DFT results

wurtzite GaN co-doped with Zn (6.25% of cation sites) and W (2.08% of cation sites), zero stress, one Ga$_{44}$Zn$_3$WN$_{48}$ special quasirandom structure (SQS) | r2SCAN+rVV10 (remark: not checked against measurements) | lattice constant a 3.189 Å | lattice constant c 5.184 Å
layered hexagonal (held flat) AlN with Lu on 33.3% of the cation sites, clamped to the wurtzite phase's (0001) plane at -1% biaxial strain, one quasi-random Al32Lu16N48 cell | r2SCAN+rVV10 (remark: not checked against measurements) | lattice constant a 3.278 Å | lattice constant c 4.774 Å
wurtzite AlN co-doped with Zn (8.33% of cation sites) and Si (8.33% of cation sites), (0001) film, -2% epitaxial strain, one Al$_{40}$Zn$_4$Si$_4$N$_{48}$ SQS supercell | LDA (remark: not checked against measurements) | lattice constant a 3.022 Å | lattice constant c 5.016 Å
rutile TiO$_2$ with 1 Ti replaced by Sb and 1 O by N in a supercell of 8 formula units, energetically preferred among the configurations studied, free of stress, space group No. 44 (Imm2), a ≤ b (ideal rutile host axes) | r2SCAN+rVV10 (remark: not checked against measurements) | lattice constant a 4.607 Å | lattice constant b 4.607 Å | lattice constant c 2.986 Å | volume per formula unit 31.69 Å³ | largest deviation of a cell angle from 90° 0.2 degrees
(Y, Ta) co-doped rutile TiO$_2$ with 1 Y and 1 Ta on Ti sites in 16 formula units, lowest-energy arrangement identified, zero stress, space group Cm (No. 8), axes of the ideal rutile cell with a ≤ b | r2SCAN+rVV10 (remark: not checked against measurements; the rutile cell can't hold a distortion that may lower it) | lattice constant a 4.623 Å | lattice constant b 4.623 Å | lattice constant c 2.996 Å | volume per formula unit 32.02 Å³ | largest deviation of a cell angle from 90° 0.4 degrees
LuRu [Pm-3m, no. 221] | PBEsol | lattice constant a 3.286 Å; vs lab value: a = 3.329 Å (diffraction)
SrCu$_2$Ge$_2$ [I4/mmm, no. 139] | r²SCAN | lattice constant a 4.247 Å | lattice constant c 10.205 Å; vs lab value: a = 4.28, c = 10.31 Å
wurtzite AlN co-doped with Ga (12.5% of cation sites) and Lu (12.5% of cation sites), zero stress, one Al$_{36}$Ga$_6$Lu$_6$N$_{48}$ special quasirandom structure (SQS) | r2SCAN+rVV10 (remark: not checked against measurements) | lattice constant a 3.187 Å | lattice constant c 5.069 Å
In,Nb-codoped polar orthorhombic Hf$_{0.5}$Zr$_{0.5}$O$_2$ (Pca2₁) with 12.5% In and 12.5% Nb on the cation sites, zero stress, one Hf$_{12}$Zr$_{12}$In$_4$Nb$_4$O$_{64}$ special quasirandom structure (SQS) | LDA (remark: not checked against measurements) | lattice constant a 5.200 Å | lattice constant b 4.984 Å | lattice constant c 5.016 Å
LaPd [Cmcm, no. 63], cell edges ordered a < c < b | PBEsol | lattice constant a 3.919 Å | lattice constant b 10.936 Å | lattice constant c 4.579 Å; vs lab value: a = 3.947, b = 11.036, c = 4.663 Å (Guinier powder diffraction, on the paper's own axes)
polar orthorhombic (Pca21) HfO2 with N on 3.12% of the anion sites and F on 3.12% of the anion sites, Hf$_{32}$O$_{60}$N$_2$F$_2$ cell at its equilibrium lattice parameters | r2SCAN+rVV10 (remark: not checked against measurements) | lattice constant a 5.232 Å | lattice constant b 5.026 Å | lattice constant c 5.060 Å
Na2AuSn3 [P63/mmc] | r²SCAN | lattice constant a 9.668 Å | lattice constant c 7.578 Å; vs lab value: a = 9.585, c = 7.516 Å (single crystal, single-crystal X-ray diffraction)
anatase TiO$_2$ co-doped with 1 Ga on Ti and 1 Cl on O sites per 8 formula units, most stable of the configurations tested, unstressed, P1 space group, axes in the ideal anatase setting with a ≤ b | LDA (remark: not checked against measurements) | lattice constant a 3.671 Å | lattice constant b 4.146 Å | lattice constant c 9.319 Å | volume per formula unit 35.45 Å³ | largest deviation of a cell angle from 90° 0.2 degrees
wurtzite GaN with B on 6.25% of the cation sites, stress-free, one quasi-random Ga45B3N48 cell | HSE06 (remark: not checked against measurements) | lattice constant a 3.144 Å | lattice constant c 5.116 Å
RP-type layered perovskite Sr$_2$ZrO$_4$, (001) epilayer with -2% biaxial strain, Pbca structure, axes follow the ideal RP unit cell, labeled so that a ≤ b | r2SCAN+rVV10 (remark: not checked against measurements) | lattice constant a 4.057 Å | lattice constant b 4.057 Å | lattice constant c 12.916 Å | volume per formula unit 106.31 Å³ | mean bond angle at the anions that join octahedra 156.3 degrees
(10-10)-plane 180° domain wall of wz-Al$_{0.583}$Mg$_{0.278}$Ta$_{0.139}$N, zigzag inversion domain boundary (IDB*), single random configuration of 216 sites | r2SCAN+rVV10 | lattice constant a (of a single domain) 3.237 Å | lattice constant c (of a single domain) 5.029 Å
Sn-doped polar orthorhombic Hf$_{0.5}$Zr$_{0.5}$O$_2$ (Pca2₁) with Sn on 6.25% of cation sites, (001) film, 0% epitaxial strain, one Hf$_{15}$Zr$_{15}$Sn$_2$O$_{64}$ SQS supercell | r²SCAN (remark: not checked against measurements) | lattice constant a 5.275 Å | lattice constant b 5.047 Å | lattice constant c 5.081 Å
Sc-substituted wurtzite GaN (41.7% of all cation sites) with substitution limited to every second c-plane cation layer, Ga$_{28}$Sc$_{20}$N$_{48}$ cell at its equilibrium lattice parameters | HSE06 | lattice constant a 3.331 Å | lattice constant c 5.244 Å
sphalerite-type ZnO with Be occupying 41.7% of the cation sublattice, zero stress, one Zn$_{28}$Be$_{20}$O$_{48}$ special quasirandom structure (SQS) | r²SCAN (remark: not checked against measurements) | lattice constant a 4.231 Å
RP-type layered perovskite Ba$_4$Hf$_3$O$_{10}$, cell and ions fully relaxed at 0 GPa, I4/mmm, Ruddlesden-Popper prototype axes ordered a ≤ b | LDA (remark: this method missed its lab check; its symmetry isn't settled) | lattice constant a 4.125 Å | lattice constant b 4.125 Å | lattice constant c 29.694 Å | volume per formula unit 252.67 Å³
orthorhombic Pca2_1 ZrO$_2$ with Gd and Si on 12.5% and 6.25% of the cation sites and compensating V_O on 3.12% of the O sites, zero stress, one Zr$_{26}$Gd$_4$Si$_2$O$_{62}$ special quasirandom structure (SQS) | HSE06 (remark: not checked against measurements; the polar phase is strongly distorted) | lattice constant a 5.267 Å | lattice constant b 5.104 Å | lattice constant c 5.131 Å
planar-constrained hexagonal h-AlN with 16.7% of the cations replaced by Ca and 16.7% by Zr, zero stress, one Al$_{32}$Ca$_8$Zr$_8$N$_{48}$ special quasirandom structure (SQS) | r²SCAN (remark: not checked against measurements) | lattice constant a 3.485 Å | lattice constant c 4.429 Å
LuCuSi [P63/mmc] | r²SCAN | lattice constant a 4.061 Å | lattice constant c 7.292 Å; vs lab value: a = 4.13, c = 7.04 Å (diffraction)
w-ZnS:Cd with Cd at 25% of cation sites, zero stress, one Zn$_{36}$Cd$_{12}$S$_{48}$ special quasirandom structure (SQS) | r2SCAN+rVV10 (remark: not checked against measurements) | lattice constant a 3.877 Å | lattice constant c 6.347 Å